{"compound": "SrHfNbVO8", "space_group": "Cm", "method": "r²SCAN", "formation energy [eV/atom]": -3.1}
{"compound": "NbHgI4", "space_group": "C2/m", "method": "r²SCAN+rVV10", "formation energy [eV/atom]": -0.6}
{"compound": "Ti3TaAl2N2", "space_group": "P3m1", "method": "OFR2", "formation energy [eV/atom]": -1.2}
{"compound": "Sc7InN8", "space_group": "Cmmm", "method": "GGA-PBEsol", "formation energy [eV/atom]": -1.8}
{"compound": "LaTi2InC", "space_group": "P4/mmm", "method": "SCAN+rVV10", "formation energy [eV/atom]": -0.3}
{"compound": "VNO", "space_group": "P21/c", "method": "GGA-PBEsol", "remark": "doubtful: two programs disagree under PBEsol", "formation energy [eV/atom]": -1.4}
{"compound": "Th4N4ClF3", "space_group": "Cm", "method": "SCAN+rVV10", "remark": "doubtful: it includes the strain energy of another functional's geometry", "formation energy [eV/atom]": -2.9}
{"compound": "CaPt2GaSi", "space_group": "I4mm", "method": "AM05", "formation energy [eV/atom]": -0.9}
{"compound": "LaAgAlIn", "space_group": "F-43m", "method": "MACE-MPA-0 (machine-learned potential)", "formation energy [eV/atom]": -0.3}
{"compound": "Al2LaZn3", "space_group": "P6/mmm", "method": "r²SCAN", "formation energy [eV/atom]": -0.3}
{"compound": "Hf3ZrC2N2", "space_group": "Pmm2", "method": "r²SCAN+rVV10", "remark": "doubtful: it includes the strain energy of another functional's geometry", "formation energy [eV/atom]": -1.7}
{"compound": "TiAu2Ga", "space_group": "P63/mmc", "method": "GGA-PBEsol", "formation energy [eV/atom]": -0.3}
{"compound": "Ta6As5P", "space_group": "P-62m", "method": "HSE", "formation energy [eV/atom]": -0.8}
{"compound": "RuGa2", "space_group": "Fddd", "measured": "formation enthalpy -123 kJ/mol (powder, high-temperature direct synthesis calorimetry)", "method": "MS1", "formation energy [eV/atom]": -0.5}
{"compound": "BaPtAl6", "space_group": "P4/mmm", "method": "GGA-PBEsol", "formation energy [eV/atom]": -0.5}
{"compound": "Ag5Pt", "space_group": "Pmmm", "method": "DFT-LDA", "formation energy [eV/atom]": 0.0}